We ran DFT-PBEsol on AgCuF6 in R-3 (+2.4% biaxial strain in the (11-20) plane) and found that its atomic volume is 13.9 Å^3/atom. When Cs₃ReO₄ in I4̄2m, No. 121 is calculated with DFT-PBEsol, the atomic volume is 23.4 Å^3/atom. When Si₄GeC₃ in P4̄3m, No. 215 is calculated with DFT-PBEsol, the atomic volume is 12.6 Å^3/atom. When AuCuIn2Te4 in I-42m is calculated with optB88-vdW, the atomic volume is 33.3 Å^3/atom. We ran DFT-PBEsol on Ti3InN in Pmmm and found that its atomic volume is 14.7 Å^3/atom. We ran Stillinger-Weber (force field) on wurtzite zinc monosulfide and found that its atomic volume is 19.7 Å^3/atom. Experimentally, ZnS (P63mc) has a volume of 19.81 Å³/atom (diffraction). We ran DFT-PBEsol on CaScNi2Ga2 in P-3m1 and found that its atomic volume is 17.4 Å^3/atom. We ran DFT-PBEsol on MgMo₂O₄ in Fd3̄m, No. 227 and found that its atomic volume is 10.9 Å^3/atom. When Ba2LaSbO6 in Fm-3m is calculated with DFT-HSE06, the atomic volume is 16.2 Å^3/atom. We ran DFT-r2SCAN on cadmium hafnate in R3̄, No. 148 (+2.4% equibiaxial strain in (101̄0)) and found that its atomic volume is 13.5 Å^3/atom. When In2NP in Pmc21 is calculated with DFT-PBEsol, the atomic volume is 19.9 Å^3/atom. When TiSTe in P6̄m2, No. 187 is calculated with r2SCAN+rVV10, the atomic volume is 23.2 Å^3/atom. We ran rVV10 on CoPt4 in I4/m and found that its atomic volume is 15.4 Å^3/atom. When AgCu₃Al₂ in P3m1, No. 156 is calculated with EAM (force field), the atomic volume is 14.5 Å^3/atom. When CoPt₈ in I4/mmm, No. 139 is calculated with r2SCAN+rVV10, the atomic volume is 14.8 Å^3/atom. When ZnSn in P6̄m2, No. 187 is calculated with DFT-r2SCAN, the atomic volume is 22.1 Å^3/atom.